Formula & Space group & System & Theory & Remark & Result & observed \\
\hline
rhombohedral CoPd3(11-20) slab & #166 & 8.1 Å thin film & MEAM (force field) & - & surface energy 1.87 J/m2 & - \\
orthorhombic Al5As4Sb & #44 & neutral As vacancy (site 1 of 2), 30-atom supercell & r2SCAN & - & theoretical gap between filled and empty levels 0.000 eV & - \\
stannite Cu2HgSiTe4 & - & substitutional Sn on the Cu site, site fraction 1/8 & PBEsol & - & substitution energy 1.51 eV & - \\
hexagonal CoAl3 & #194 & - & PET-OMat-S (machine-learned potential) & without LO-TO splitting & highest zone-center phonon frequency 385 cm-1 & - \\
tetragonal Ti2WNi(110) slab & #123 & 6.6 Å thin film & EAM (force field) & - & surface energy 1.81 J/m2 & - \\
monoclinic Ti4C2O & #12 & - & HSE06 & doubtful: it includes the strain energy of another functional's geometry & formation energy -1.40 eV/atom & - \\
monoclinic P2WO8 & #12 & substitutional As on the P site (site 1 of 2), doped with 25% arsenic & optB88-vdW & - & theoretical widest gap near the Fermi level 2.056 eV; theoretical gap between filled and empty levels 2.056 eV & - \\
Hf3RhCu2 & - & (110) slab, ~9 Å thick ({110} of the parent cubic lattice), outermost Cu replaced by Au & PBEsol & - & theoretical band gap 0.00 eV & - \\
IrGeSe & - & (001) slab, thickness t ≈ 14 Å (ordered-cell indices), Te substitution at the outermost Se sites & HISS & doubtful: this k-mesh is coarse for a metal & work function 4.75 eV & - \\
ZnTe & P6422 & (11-20) surface, 9.2 Å film & HISS & - & electron affinity 3.88 eV & ZnTe (F-43m): electron affinity = 3.5 eV (300 K) \\
Ta5Mo & Cmmm & - & PBEsol+DMFT & - & theoretical band gap 0.00 eV & - \\
tetragonal ScZr2Al & #123 & - & SevenNet-0 (machine-learned potential) & doubtful: it relaxed to a cell whose proportions differ from the given one's by over 8% & elastic constant C44 19.80 GPa; Poisson's ratio (Hill average) 0.418 & - \\
CsBr & - & (10-10) slab, approx. thickness 13 Å, Tl instead of the outermost Cs & PBEsol & - & ionization energy 5.71 eV & - \\
Ag2WSe4 & - & substitutional Nb on the W site in a sheet, site fraction 1/4 & N12-SX & - & work function 5.57 eV & - \\
orthorhombic Hf3TiC4 & #47 & neutral Hf vacancy (site 2 of 2), relative to the pure elements, supercell of 32 atoms & PBEsol & - & formation energy 9.50 eV & - \\
VIr2Zn & P4/mmm & (110) surface, 9.9 Å film & rev-vdW-DF2 & doubtful: it includes the strain energy of another functional's geometry & surface energy 2.61 J/m2 & - \\
tetragonal CaRu4Ge6(001) slab & #121 & 9.1 Å thin film & r2SCAN & - & work function 4.81 eV & - \\
triclinic In2Ga6P3As5 & #1 & neutral As antisite on the Ga site (site 4 of 6), relative to the pure elements, supercell of 32 atoms & SevenNet-l3i5 (machine-learned potential) & - & formation energy 1.11 eV & - \\
tetragonal AgGa2AsSe2(100) slab & #119 & 6.0 Å thin film & WC & doubtful: it includes the strain energy of another functional's geometry & surface energy 0.56 J/m2 & - \\
Ba3V2O8 & R-3m & Ir substituting for V, 1 in 8 & HSE06 & doubtful & theoretical widest gap near the Fermi level 2.959 eV & undoped Ba3V2O8 (R-3m): optical gap = 3.57 eV (powder, diffuse reflectance edge) \\
tetragonal SrMnP & #129 & substitutional Fe on the Mn site, site fraction 1/8 & PBEsol & doubtful & net spin moment of the cell 10.46 μB & - \\
CdHg2Zn2Se5 & Imm2 & (010) surface, 8.3 Å film & HISS & doubtful: it includes the strain energy of another functional's geometry & surface energy 0.28 J/m2 & - \\
monoclinic Pb5SnS2Te4 & #6 & substitutional Na on the Pb site (site 3 of 5), site fraction 1/10 & r2SCAN+rVV10 & - & substitution energy -0.67 eV & - \\
tetragonal BaZrO3 & #140 & substitutional C on the O site (6-fold site), site fraction 1/24 & r2SCAN+rVV10 & - & theoretical widest gap near the Fermi level 1.225 eV; theoretical gap between filled and empty levels 1.225 eV & undoped BaZrO3 (cubic perovskite, Pm-3m): band gap = 4.74 eV (UV-visible transmittance) \\